Formula	Symmetry	Case	experiment	Functional	Remark	Calculated E$_g$ [eV]
Hf$_2$ZrN	No. 65	-	-	WC	-	0.0
Ta$_3$VW$_4$	No. 123	-	-	HSE06	-	0.0
Sc$_6$InN$_7$	No. 139	-	-	DD-RSH-CAM	-	1.3
InBSb2	P-4m2	-	-	HSE06	-	0.0
BAl$_3$P$_3$Sb	No. 25	-	-	LAK	doubtful: so small a gap may close between the k-points	0.0
CsLi$_2$Cl$_2$I	No. 11	-	-	DD-RSH-CAM	-	7.8
Cr5Te	Cmmm	at 8 GPa	-	PBEsol	-	0.0
Mn3Co4Ru2Bi3	Imm2	-	-	HSE06	-	0.0
KRb3Ag2Sb2	Pm	-	-	r²SCAN+D4	-	1.5
Ba$_2$O$_5$I	No. 5	-	-	r²SCAN	-	0.0
CaCd$_2$O$_3$	No. 164	-	-	PBEsol	-	0.9
ScCoFeGe2	I-4m2	-1.5% biaxial strain in the (001) plane	-	LDA	-	0.0
YNi$_4$Sn	No. 65	lattice parameters set to YNi$_4$Ge values	-	PBEsol	-	0.0
bixbyite In2O3	Ia-3	+2.4% biaxial strain in the (001) plane, other dimensions held	unstrained In2O3 (Ia-3): band gap = 2.7 eV (300 K, indirect)	GW (G0W0 from r²SCAN)	-	1.6
MgCdSSe	No. 156	-	-	r²SCAN	-	2.0
Ca$_2$Cu$_4$Te$_3$Se	No. 8	under 3 GPa pressure	-	DD-r²SCANH	-	1.8
GaAl$_4$As$_4$Sb	No. 119	-	-	MS-PBEl	-	1.2
Nb$_4$InC$_2$Te	No. 187	-	-	vdW-DF-cx	-	0.0
HfZr$_3$Sn$_2$N$_2$	No. 156	-	-	HSE06	-	0.0
YCuTl$_5$	No. 123	-	-	LAK	-	0.0
Bi3S3O2	I4/mmm	-	-	HSE06+D3(BJ)	-	0.8
ScHfN$_2$	No. 123	-	-	SCAN	-	0.0
Li$_2$InAlS$_4$	No. 121	-	-	PBEsol	-	2.2
rhombohedral Al$_4$C$_3$	-	+2% [11$\bar{2}$0] uniaxial strain	unstrained Al4C3 (R-3m): band gap = 2.3 eV (single crystal, optical absorption)	evGW0@r²SCAN	-	1.9
ordered Al$_{0.5}$In$_{0.5}$O	No. 107	-	-	HSE06	-	3.4
Zn4SSeTe2	Cm	+1.5% uniaxial strain along [010]	-	N12	-	0.6
TiNiPtAl	No. 216	under 8 GPa pressure	-	HSE06	-	0.0
WC-type ZrS	-	ε$_{biax}$ = -2% in the (10$\bar{1}$0) plane	unstrained ZrS (NaCl type, Fm-3m): band gap = 0 eV (a metal, no gap)	HISS	doubtful	0.2
SiS2	Pna21	-	-	r²SCAN+D3(BJ)	-	3.5
Zr$_2$ZnN	No. 12	-	-	LDA	-	0.0
Be2Ge2PBiAs2	C2	-	-	SCAN0	-	1.5
Sr3Sc2Cu2O5S2	I4/mmm	-	band gap = 3.14 eV (undoped)	BLYP	-	2.0